First-principles data

Calculations on Mg3ZnO4 in Imm2 with PBEsol yield a computed band gap of 2.43 eV. Calculations on Ta2MgS6 in C2/m with MS0 (remark: doubtful) yield a hole mass (harmonic mean over directions) of 1.777 m_e. With PET-OMat-S (machine-learned potential), we obtain for Ta5V in P4/mmm (-3% uniaxial strain along [110]) an energy relative to the unstrained cell of 4.868 meV/atom and a uniaxial stress, positive in tension of -3.038 GPa. Calculations on SnSiO4 in I-4 (P = 5 GPa) with PBEsol yield a computed band gap of 2.79 eV. Calculations on MnSr2O2Cl2 in I4/mmm (-1.6% [001] uniaxial strain) with MS1 yield a largest spin moment on one atom of 4.486 μB. With r2SCAN, we obtain for Ni3In in Pm-3m (remark: without LO-TO splitting) a top optical phonon of 257 cm-1. Calculations on La3N2 in R-3m (on the lattice of Y3N2) with HSE06+D3(BJ) yield a lowest optical phonon at the zone centre (negative if imaginary) of 95.08 cm⁻¹. Calculations on LiAcPb2Se4 in I4/mmm with r²SCAN+SOC yield a volume of 29.0 Å³/atom. With MS-PBEl, we obtain for RhV8 in I4/mmm a computed band gap of 0.00 eV. Calculations on GaRuLa2Sb in P4/mmm with PBEsol yield a lowest optical phonon at the zone centre (negative if imaginary) of -63.46 cm⁻¹. With PBEsol, we obtain for InB3AsSb3 in P3m1 a volume of 20.2 Å³/atom. With PET-OMat-S (machine-learned potential), we obtain for BiInS2 in P2/c a lowest optical phonon at the zone centre (negative if imaginary) of 10.63 cm⁻¹. Calculations on Sr2Zn2GeSn in P-6m2 with HSE06 yield a bulk modulus of 44 GPa. With WC, we obtain for Al2ScYN4 in P2/m (+3.6% biaxial strain in (001), no Poisson relaxation) a computed smallest direct gap of 0.810 eV. Calculations on Sc2SiGe in Amm2 with PET-OMAD-S (machine-learned potential) yield a shear modulus (Hill average) of 67.07 GPa, a Young's modulus (Hill average) of 163.7 GPa, a Poisson's ratio (Hill average) of 0.221, a longitudinal speed of sound in a polycrystal of 6.537 km/s, a transverse speed of sound in a polycrystal of 3.914 km/s and an elastic Debye temperature of 491.3 K. Calculations on CuScTe2 in P-421m with GAM yield a lowest optical phonon at the zone centre (negative if imaginary) of 11.83 cm⁻¹. Calculations on BiCaBaPO6 in R3 with PBEsol yield a volume of 12.8 Å³/atom. With r2SCAN, we obtain for Zr4C3N in Pm-3m a phonon-limited resistivity at 300 K of 17.6 μΩ cm. Calculations on NbTi in Cmmm with r2SCAN yield a density of states within about 0.2 eV of the Fermi level of 1.608 states/eV per atom, a mean Fermi velocity of 3.665 10⁵ m/s, a Drude plasma energy (mean over directions) of 6.486 eV and a resistivity times mean free path, ρλ (mean over directions) of 5.202 10⁻¹⁶ Ω m². Calculations on PdCu2Cr in P4/mmm (at the lattice parameters of CrPt2Pd) with PBEsol+DMFT yield a largest lasting moment of a d shell in the paramagnet of 4.433 μB and a largest instantaneous moment of a d shell of 4.503 μB. With PBEsol, we obtain for Al6PSb5 in Pmm2 a longitudinal speed of sound in a polycrystal of 4.953 km/s, a transverse speed of sound in a polycrystal of 2.772 km/s and an elastic Debye temperature of 304.2 K. With PBEsol, we obtain for wurtzite CdTe in P63mc (+3% biaxial strain in (11-20), no Poisson relaxation) a computed smallest direct gap of 0.424 eV. Experimentally, CdTe (P63mc) has a band gap of 1.47 eV (film, UV-Vis absorption). Calculations on TaGeSi in Cmmm with PET-OMat-S (machine-learned potential) yield a volume of 15.6 Å³/atom. Calculations on WPdPt in Cmcm with PBEsol (remark: without LO-TO splitting) yield a top optical phonon of 237 cm-1. Calculations on Au2GeSSe2 in Imm2 with AM05 yield a computed band gap of 0.00 eV. Calculations on CaAlLaGa in F-43m (on the lattice of CaMgLaGa) with r2SCAN yield an electron-phonon coupling constant λ of 0.687 and an electrons' mean free path at 300 K of 3.923 nm. With HSE06, we obtain for SrBaNaO6I in F-43m (remark: doubtful: the cell and its end members may not have kept one structure) an energy of mixing from NaBa2O6I and NaSr2O6I in the Fm-3m structure of 6.582 meV/atom. With HSE06, we obtain for SnCaBa2Se2S2 in P2/m a computed band gap of 2.22 eV. Calculations on BeCaBaSb2 in Cmc21 (P = 2 GPa) with HSE06 yield a computed band gap of 0.54 eV. Calculations on Ba3As2Bi in P-62m with HSE06 yield a computed band gap of 0.65 eV. With HSE06, we obtain for MgCoGa in I4mm (on the lattice of MgRuGa) a net moment of 0.53 μB/atom. With HISS+SOC, we obtain for WY6O12 in R-3 (+3% isotropic strain within the (11-20) plane) a computed smallest direct gap of 5.285 eV.